Simulation summary

Fe3Si2 (space group C2/m) by r2SCAN -> ρ_calc 7.16 g/cm3, decomposition energy (negative if stable) 18 meV/atom, atomisation energy per atom 4.89 eV atom⁻¹, electronic density of states at the Fermi level N(EF) 0.17 per eV per atom
CsGeF3 (space group R3m) by PBE -> formation enthalpy -2.46 eV atom⁻¹
PtMnY (space group P4/nmm) by r2SCAN -> ρ_calc 9.28 g/cm3, decomposition energy (negative if stable) 15 meV/atom, atomisation energy per atom 5.23 eV atom⁻¹, electronic density of states at the Fermi level N(EF) 0.64 per eV per atom
columbite-type Nb2CdO6 by r2SCAN -> cell volume per atom 12.5 Å3/atom
TaOsK2O6 (space group Fm-3m) by r2SCAN -> ρ_calc 7.40 g/cm3, atomisation energy per atom 5.68 eV atom⁻¹
Au2KGeTe4 (space group I-42m) by r2SCAN -> magnetic moment 0.00 μ_B/atom
LiAs2O3Cl (space group P6mm) by r2SCAN+rVV10 -> computed band gap 4.31 eV
CoICl (space group I212121), double counting: following, kelvin: 600 by PBEsol+DMFT at 600 K with no U on the anions, paramagnetic -> gap in the paramagnetic DMFT spectral function 3.2 eV, largest long-lived local moment along one axis in paramagnetic DMFT 2.8 μ_B, maximum instantaneous local moment along a single axis (DMFT) 2.87 μ_B
NiScAs (space group P63mc), spin-restricted by r2SCAN -> formation enthalpy -1.06 eV atom⁻¹
LiClO4 (space group P-43m) by HSE06 -> computed band gap 7.74 eV
Mn2PbO4 (space group P21/m) by r2SCAN+U+rVV10 -> cell volume per atom 13.4 Å3/atom
CsSbO2 (space group C2/c) by r2SCAN -> cell volume per atom 24.1 Å3/atom
AlO2H2F (space group P-1) by rev-vdW-DF2 -> area-normalized exfoliation energy 29.0 meV/Å²
Pt3Yb2 (space group R-3m) by r2SCAN -> cell volume per atom 20.4 Å3/atom
B1 BaSe by the RPA on the volume (on PBEsol's orbitals) -> V0 (RPA) 35.96 Å3/atom; vs measured: volume 35.94 Å³/atom (diffraction)
Nb2Li2CN2 (space group P63mc) by r2SCAN -> formation enthalpy -0.91 eV atom⁻¹
C15 Mn2Pu (space group Fd-3m) by PBE -> formation enthalpy 0.10 eV atom⁻¹
SiF4 (space group I-43m) by HSE06+D3 -> formation enthalpy -3.29 eV atom⁻¹
AsTe (space group P21/m) by vdW-DF-cx -> magnetic moment 0.00 μ_B/atom
ordered Na0.5Li0.5CaF3 (space group R3) by r2SCAN -> ρ_calc 2.80 g/cm3, atomisation energy per atom 4.90 eV atom⁻¹
CuIrEu (space group Imma) by PBE -> ρ_calc 12.53 g/cm3, decomposition energy (negative if stable) -13 meV/atom, atomisation energy per atom 4.63 eV atom⁻¹, electronic density of states at the Fermi level N(EF) 1.23 per eV per atom
Ti2Cs3Br9 (space group P63/mmc) by HSE06 -> average altermagnetic spin splitting (HSE06) 0.000 eV
orthorhombic MoCaO3, spin-restricted by r2SCAN -> cell volume per atom 11.7 Å3/atom; vs measured: MoCaO3 (Pnma): volume 11.84 Å³/atom (diffraction)
CePt3 (space group Pm-3m) by r2SCAN -> bulk modulus K 188 GPa
BiAuSr (space group P63mc) by PBE -> ρ_calc 8.97 g/cm3, decomposition energy (negative if stable) -72 meV/atom, atomisation energy per atom 3.14 eV atom⁻¹, electronic density of states at the Fermi level N(EF) 0.05 per eV per atom
VSr3Na3As4 (space group P63mc) by r2SCAN -> formation enthalpy -0.96 eV atom⁻¹
AgCs2Cl4 (space group Cmce) by HSEsol -> cell volume per atom 32.4 Å3/atom
AuCs3Se (space group P4/nmm) by r2SCAN+rVV10 -> ρ_calc 5.10 g/cm3, decomposition energy (negative if stable) 21 meV/atom, atomisation energy per atom 2.67 eV atom⁻¹
LiMgPdSn-type AlCoMnV by PBE -> formation enthalpy -0.38 eV atom⁻¹
VMnF6 (space group R-3) by PBE -> ρ_calc 3.18 g/cm3, decomposition energy (negative if stable) -19 meV/atom, atomisation energy per atom 4.71 eV atom⁻¹
L21 InTiAu2 by PBE -> bulk modulus K 124 GPa
Be2Rb2Si2O7 (space group Pnn2) by r2SCAN -> cell volume per atom 14.7 Å3/atom